Crystal; Space group; Method; Remark; Result; measured
Cd1 F6 Fe1 Li1; P-31c; r2SCAN+U; -; "largest atom-resolved magnetic moment 4.09 Bohr magnetons; J_s 0.00 T; energy gain of the FM state over the most stable alternative spin configuration -1.3 meV per magnetic atom"; -
Mn7Ni2Bi8; P-3m1; r2SCAN+rVV10; -; "largest atom-resolved magnetic moment 4.06 Bohr magnetons; J_s 0.81 T; spin polarization ratio at the Fermi energy (absolute value) 15 %; energy gain of the FM state over the most stable alternative spin configuration 55 meV per magnetic atom"; -
O6 Pt2 Rh1 Zn1; Cmmm; r2SCAN; the magnetic order is undecided; "largest atom-resolved magnetic moment 0.23 Bohr magnetons; J_s 0.04 T; spin polarization ratio at the Fermi energy (absolute value) 88 %; energy gain of the FM state over the most stable alternative spin configuration 1 meV per magnetic atom"; -
Ga4 Lu1 Ti2; I4/mmm; r2SCAN; -; "largest atom-resolved magnetic moment 0.71 Bohr magnetons; J_s 0.00 T; spin polarization ratio at the Fermi energy (absolute value) 0.0 %; energy gain of the FM state over the most stable alternative spin configuration -11 meV per magnetic atom"; -
Ni5O6; C2/m; r2SCAN+U; -; "largest atom-resolved magnetic moment 1.66 Bohr magnetons; J_s 0.22 T; energy gain of the FM state over the most stable alternative spin configuration -46.1 meV per magnetic atom"; -
Cl4 Fe1 Tl1; Ama2; PBE; -; "largest atom-resolved magnetic moment 3.62 Bohr magnetons; J_s 0.00 T; energy gain of the FM state over the most stable alternative spin configuration -5 meV per magnetic atom"; -
Ca1 Se4 Ti2; C2/m; r2SCAN; -; "largest atom-resolved magnetic moment 0.81 Bohr magnetons; J_s 0.14 T; spin polarization ratio at the Fermi energy (absolute value) 99 %; energy gain of the FM state over the most stable alternative spin configuration 0.0 meV per magnetic atom"; -
Cu1 Fe2 S3; Imm2; r2SCAN; -; "largest atom-resolved magnetic moment 3.27 Bohr magnetons; J_s 0.00 T; spin polarization ratio at the Fermi energy (absolute value) 0.0 %; energy gain of the FM state over the most stable alternative spin configuration -275 meV per magnetic atom"; Cu1 Fe2 S3 (orthorhombic cubanite, Pnma): ordered moment 3.2 μB (single crystal, for Fe, neutron diffraction)
Co6 H1 Mn2; Fm-3m; r2SCAN; -; "largest atom-resolved magnetic moment 3.55 Bohr magnetons; J_s 2.15 T; spin polarization ratio at the Fermi energy (absolute value) 48 %; energy gain of the FM state over the most stable alternative spin configuration 83 meV per magnetic atom"; -
Li4 Mn2 Sb3; Cmc21; r2SCAN; -; "largest atom-resolved magnetic moment 4.20 Bohr magnetons; J_s 0.55 T; spin polarization ratio at the Fermi energy (absolute value) 100 %; energy gain of the FM state over the most stable alternative spin configuration 14 meV per magnetic atom"; -
Co4 Ge4 La3; I4/mmm; r2SCAN; -; "largest atom-resolved magnetic moment 1.26 Bohr magnetons; J_s 0.00 T; spin polarization ratio at the Fermi energy (absolute value) 0.0 %; energy gain of the FM state over the most stable alternative spin configuration -27 meV per magnetic atom"; -
CaCrSiO5; C2/c; r2SCAN+U; the magnetic order is undecided; "largest atom-resolved magnetic moment 1.74 Bohr magnetons; J_s 0.26 T; energy gain of the FM state over the most stable alternative spin configuration 0.0 meV per magnetic atom"; -
La1 O6 Os1 Ra2; Fm-3m; PBE0; -; "largest atom-resolved magnetic moment 1.44 Bohr magnetons; J_s 0.00 T; energy gain of the FM state over the most stable alternative spin configuration -36 meV per magnetic atom"; -
perovskite BaUS3; -; r2SCAN; -; "largest atom-resolved magnetic moment 1.89 Bohr magnetons; J_s 0.16 T"; -
Cr3 N1 Rh1; P-4m2; PBEsol; -; "largest atom-resolved magnetic moment 0.90 Bohr magnetons; J_s 0.03 T; spin polarization ratio at the Fermi energy (absolute value) 10 %"; -
Cl6 Cu1 Mn1 Rb2; C2/m; r2SCAN+U+rVV10; the magnetic order is undecided; "largest atom-resolved magnetic moment 4.44 Bohr magnetons; J_s 0.18 T; energy gain of the FM state over the most stable alternative spin configuration -10 meV per magnetic atom"; -